Calculated properties

Task: estimate the r2SCAN meta-GGA result for rhombohedral Ga$_5$InAs$_6$ (R3, rhombohedral) (remark: doubtful: it includes the strain energy of another functional's geometry).
Answer: heat of formation -0.43 eV per atom

Q: What does PW91 give for SrAl2PbO6 (P4/mmm) (at 4 GPa)?
A: The mean density of states in a window of roughly ±0.2 eV centred on E$_F$ is 0.630 states/eV per atom.

Task: estimate the GLLB-SC result for a 2D slab of SnZrS$_4$.
Answer: directional harmonic mean hole mass ⟨1/m$_h$*⟩⁻¹ 0.407 mₑ

Task: estimate the DFT (PBEsol) result for cubic VErO$_3$ (Pm$\bar{3}$m, cubic).
Answer: heat of formation -2.91 eV per atom

Task: estimate the r2SCAN meta-GGA result for tetragonal TiSnBa$_2$O$_6$ (P4/mmm, tetragonal) (P = 6 GPa).
Answer: volumetric strain -3.238 %

When Mn2Zr (P63/mmc) is measured, the formation enthalpy is -66.6 kJ/mol (high-temperature drop calorimetry).
Task: estimate the SevenNet-l3i5 (machine-learned potential) result for C14 Mn$_2$Zr.
Answer: heat of formation -0.22 eV per atom

Q: What does DFT (PBEsol) give for Co2NiSi6 (P-3m1) (at 4 GPa)?
A: The mean density of states in a window of roughly ±0.2 eV centred on E$_F$ is 0.215 states/eV per atom.

Task: estimate the DFT (PBE) result for Ir2B3 (C2/m).
Answer: V/N 10.2 A^3/atom

Q: What does PET-OMat-S (machine-learned potential) give for NbVO4 (Pmn21) (+2.25% uniaxial strain along [010])?
A: The strain-induced change in total energy is 2.276 meV per atom and the uniaxial stress σ (positive in tension) is 2.855 GPa.

Q: What does DFT-LDA give for trigonal PtSe$_2$ (platinum(IV) selenide) (P$\bar{3}$m1, trigonal) (constrained to the PtS$_2$ lattice)?
A: The mean density of states in a window of roughly ±0.2 eV centred on E$_F$ is 0.295 states/eV per atom and the mean magnitude of the group velocity on the Fermi surface is 5.417 10⁵ m/s.

Q: What does vdW-DF give for orthorhombic TiMnO$_2$Br$_2$ (Pmm2, orthorhombic) (under biaxial strain of -1% in the (001) plane)?
A: The largest on-site spin moment is 4.460 μ_B.

Q: What does HSE06@PBE give for InGa2Al3N6 (P3m1) (-3% uniaxial strain along [0001])?
A: The theoretical direct band gap is 2.567 eV.